Computed values

LaRu$_{3}$Pb$_{2}$ [P6/mmm], 3 GPa by PET-OMat-S (machine-learned potential) -> cell volume per atom 20.8 Å3/atom
TiGeO$_{4}$ [F$\bar{4}$3m], 6 GPa by r²SCAN (remark: without LO-TO splitting) -> maximum zone-center phonon frequency (no LO-TO splitting) 1124 1/cm
Cu$_{2}$InAlSe$_{4}$ [P$\bar{3}$m1] by GGA-PBEsol -> c$_{33}$ 215.9 GPa, c$_{44}$ 1.45 GPa, Poisson's ratio from the Hill-averaged bulk and shear moduli 0.403
Ni$_{3}$Zn$_{3}$Ge$_{2}$ [Pmm2], strained +2.25% in shear between [001] and [010] by r2SCAN+rVV10 -> average DOS within approximately ±0.2 eV of the Fermi level 0.369 states/eV per atom, strain energy 0.989 meV atom⁻¹, shear stress 1.126 GPa
layered CoLiO2 [R-3m] by GGA-PBE -> reciprocal of the direction-averaged inverse hole effective mass 3.927 mₑ
HfRuPtSi2 [I-4m2] by RPBE -> average DOS within approximately ±0.2 eV of the Fermi level 0.351 states/eV per atom
CoPt3Cu3 [Imm2] by GGA-PBEsol -> E$_{f}$ 0.05 eV/atom
MoSSe, sheet, -1% equibiaxial in-plane strain by HSE (remark: doubtful) -> valence band maximum below the vacuum level 6.38 eV
LiFeP2O7 [P21], spins alternating (001) planes by GGA-PBE -> ρ$_{calc}$ 2.911 g cm⁻³, mean distance to the closest neighbouring atom 1.613 angstrom
InGaN$_{2}$ [P3m1] by GGA-PBEsol -> cell volume per atom 13.4 Å3/atom
MgBeCl$_{4}$, sheet by GGA-PBE -> mean distance to the closest neighbouring atom 2.336 angstrom, z$_{max}$ − z$_{min}$ of the atomic positions 2.666 angstrom, lattice constant a 3.464 angstrom, unit-cell edge length b 6.041 angstrom, average distance from the Be site to its 6 nearest neighbors 2.325 angstrom
VPbPCl, sheet by BLYP (remark: doubtful) -> average DOS within approximately ±0.2 eV of the Fermi level 0.357 states/eV per atom
MoNbSe4 [P-6m2], +1.6% biaxial strain in the (0001) plane, other dimensions held by GFN1-xTB (tight binding) -> calculated energy gap 0.00 eV
Al$_{6}$TeSe$_{3}$S$_{2}$, sheet by HSE06@PBE (remark: doubtful) -> conduction band minimum below the vacuum level 3.65 eV
SnS, sheet, with the lattice vectors of SnSe by HSE06@PBE -> calculated energy gap 1.87 eV
YNi4Al8 [I4/mmm] by PET-OMat-S (machine-learned potential) -> c$_{44}$ 66.00 GPa, Poisson's ratio from the Hill-averaged bulk and shear moduli 0.223, longitudinal acoustic velocity (polycrystalline average) 6.857 km/s, polycrystalline transverse sound velocity 4.092 km/s, Θ$_{D}$ (elastic) 554.1 K
cubic Pt$_{3}$Al by CHGNet 0.3.0 (machine-learned potential) -> cell volume per atom 15.1 Å3/atom
CdS [P63mc], on the lattice of CdSe by PET-OMAD-S (machine-learned potential) -> lowest optical phonon frequency at Γ (imaginary shown as negative) 49.86 1/cm
BaSnO3 [Imma], +0.8% uniaxial strain along [001] by rigid-ion Morse (force field) (remark: doubtful) -> cell volume per atom 14.1 Å3/atom; vs measured: unstrained BaSnO3 (Pm-3m): volume 13.87 Å³/atom (diffraction)
VPt$_{2}$Si$_{3}$ [Pmc2$_{1}$], +1.2% (001) biaxial strain by GGA-PBEsol -> cell volume per atom 14.3 Å3/atom
TiV$_{3}$O$_{8}$ [Pmm2] by GGA-PBE -> net spin moment 0.25 μB per atom
PtCuAl [I4mm], 6 GPa by PET-OMat-S (machine-learned potential) -> cell volume per atom 13.3 Å3/atom
Pd$_{2}$TeSe$_{3}$ [P2$_{1}$] by MACE-MPA-0 (machine-learned potential) -> cell volume per atom 21.6 Å3/atom
Cu$_{3}$AsP$_{2}$Cl$_{2}$ [Fmm2], 3 GPa by GGA-PBE -> cell volume per atom 19.5 Å3/atom
Bi$_{4}$P$_{2}$Te$_{5}$Se [P3m1], -2% (10$\bar{1}$0) biaxial strain by GGA-PBEsol -> strain energy 6.222 meV atom⁻¹, direction-averaged in-plane stress σ$_{ip}$ (positive for tension) -1.773 GPa
ScBiO$_{3}$ [R32] by r²SCAN -> E$_{f}$ -2.45 eV/atom
Ga$_{5}$AlP$_{6}$ [P3m1], +0.5% (0001) biaxial strain by GGA-PBE -> lattice strain perpendicular to the (0001) planes -0.180 %
LaScAl$_{2}$O$_{6}$ [R32] by PET-OMat-S (machine-learned potential) -> cell volume per atom 10.5 Å3/atom
IrPtSi$_{2}$ [Pmc2$_{1}$], with the lattice vectors of IrNiSi$_{2}$ by LDA -> average DOS within approximately ±0.2 eV of the Fermi level 0.198 states/eV per atom
VSe [Fm$\bar{3}$m], initial space group R$\bar{3}$m by LDA (remark: not the ground state; doubtful: it includes the strain energy of another functional's geometry) -> E$_{f}$ -0.26 eV/atom
Ba$_{2}$ZrTiO$_{6}$ [P4/mmm], -2.25% (001) biaxial strain by MACE-MPA-0 (machine-learned potential) -> strain energy 15.30 meV atom⁻¹, direction-averaged in-plane stress σ$_{ip}$ (positive for tension) -8.069 GPa
CaGa2 [P63/mmc], +1% biaxial strain in the (0001) plane by r²SCAN -> lattice constant a 4.488 angstrom, lattice parameter c 7.311 angstrom, ρ$_{calc}$ 4.675 g cm⁻³, mean distance to the closest neighbouring atom 2.780 angstrom, smallest first-neighbour distance of gallium 2.673 angstrom, d$_{max}$ from Ga to its first coordination shell 3.371 angstrom; vs measured: unstrained CaGa2 (P63/mmc): a = 4.471, c = 7.392 Å (Guinier powder XRD)